[DFT (PBE)] MnFeGe2 [P2_1, #4], under uniaxial strain of +0.8% in the [100] direction: maximum distance from Mn to its first-shell neighbors = 2.910 Å, mean transverse normal strain = -0.196 %
[DFT (PBEsol)] InGa2N3 [Cm, #8]: a = 17.20 Å, unit-cell edge length b = 3.290 Å, c = 5.378 Å, crystal density = 6.468 g cm⁻³, average nearest-neighbor distance = 1.972 Å, conventional unit-cell parameter β = 90.09 degrees
[PET-MAD-S 1.6 (machine-learned potential)] Li2AgVO4 [P-6m2, #187]: volume per atom = 12 Å^3/atom
[WC] CuSnO2 [P4mm, #99], under uniaxial strain of +1.5% in the [001] direction: density of states within about 0.2 eV of the Fermi energy = 0.435 states/eV per atom, average band velocity magnitude at EF = 3.311 10⁵ m/s
[MACE-MPA-0 (machine-learned potential)] Sc3AlN4 [Cm]: volume per atom = 13 Å^3/atom
[DFT (PBEsol)] rocksalt strontium telluride [Fm-3m, #225], under uniaxial strain of +2% in the [111] direction: calculated band gap = 1.6 eV; vs experiment: unstrained SrTe (Fm-3m): smallest direct gap 3.6 eV (optical spectroscopy)
[vdW-DF2] Tl2SbBi [P4mm, #99], at the lattice parameters of In2SbBi: density of states within about 0.2 eV of the Fermi energy = 0.448 states/eV per atom, average band velocity magnitude at EF = 6.254 10⁵ m/s
[SevenNet-l3i5 (machine-learned potential)] ordered Sc0.25In0.25Al0.5N [Imma, #74], Imma ordering, 46% unlike pairs: energy per atom referenced to the P2/m atomic arrangement = 2.710 meV atom⁻¹
[vdW-DF-C09] BAlSb2 [R3m], +0.5% biaxial strain in the (0001) plane: E_strain = 0.513 meV atom⁻¹, half-trace of the in-plane stress tensor (compression negative) = 0.675 GPa
[DFT (PBEsol)] HfO2 [P42/nmc], -1.5% biaxial strain in the (001) plane: E_strain = 10.02 meV atom⁻¹, half-trace of the in-plane stress tensor (compression negative) = -9.716 GPa
[HSEsol] LiAuTe [P6_3/mmc, #194]: calculated minimum direct band gap = 0.298 eV
[DFT (PBE)] InAl2P2Sb [P3m1]: CBM effective mass = 0.10 m₀